formula	symmetry	case	method	remark	result	measured
TiFe4Ir	F-43m	+1.2% uniaxial strain along [001]	r2SCAN	doubtful	volume per atom 12.9 Å³/atom	-
MgCd3SeTe3	Cm	-	PET-OMAD-S+D3(BJ) (machine-learned potential)	without LO-TO splitting	top zone-centre optical mode 284 1/cm	-
WFe2Ni	P4/mmm	+1.6% biaxial strain in the (001) plane, other dimensions held	r2SCAN	-	electronic density of states near the Fermi level (within about 0.2 eV) 0.586 states/eV per atom; ⟨vF⟩ 3.381 10⁵ m/s; spin polarization near EF -27.03 %; largest local magnetic moment (spin contribution) 1.808 μB; M_orb for the most magnetic atomic species 0.046 μB; energy relative to the unstrained structure 10.02 meV atom⁻¹	-
ScInAl2N4	P3m1	-1% uniaxial strain along [0001]	r2SCAN	-	calculated E_gap 2.20 eV	-
rock-salt InSb	Fm-3m	-	PBEsol	-	volume per atom 27.3 Å³/atom	InSb (F-43m): volume 34.12 Å³/atom (diffraction)
Ca6Sc2O	No. 225	-	HISS	-	Hill-averaged Poisson ratio 0.315	-
SrAg2SnS4	I222	-1.6% uniaxial strain along [010]	r2SCAN	-	volume per atom 23.9 Å³/atom	-
Zr4N2O5	No. 108	ε_biax = +1% in the (110) plane	r2SCAN	-	energy relative to the unstrained structure 3.002 meV atom⁻¹; average of the two in-plane principal stresses (tension taken as positive) 3.903 GPa	-
P4Se3	R-3m	-	r2SCAN+rVV10	-	electronic density of states near the Fermi level (within about 0.2 eV) 0.096 states/eV per atom	-
ordered Ta1.75Nb0.25Au	No. 107	-	r2SCAN	-	a 4.754 Å; lattice constant c 18.78 Å; density ρ 16.80 g/cm³; ⟨dNN⟩ 2.825 Å	-
Ni3Cu2Ga	No. 65	uniaxial strain ε = +3% along [001]	LDA	-	electronic density of states near the Fermi level (within about 0.2 eV) 0.603 states/eV per atom	-
C5H10N2S2	No. 15	-	rVV10	-	conduction-band effective mass 2.79 mₑ	-
indium(III) iodide	-	nanosheet	LDA	-	harmonic mean of the directional hole effective masses 0.549 mₑ	-
magnesium tetraboride	No. 62	-	HSE06	-	longest Mg bond length in the first coordination shell 2.474 Å	-
ordered GaP0.6As0.4	No. 5	ε_biax = -1% in the (010) plane	r2SCAN	-	a 12.25 Å; cell length b 5.580 Å; lattice constant c 8.663 Å; density ρ 4.689 g/cm³; ⟨dNN⟩ 2.370 Å; smallest first-neighbour distance of phosphorus 2.354 Å	-
Hf2Ti4PdSb	No. 6	-	HSE06	-	formation energy from the elements -0.34 eV atom⁻¹	-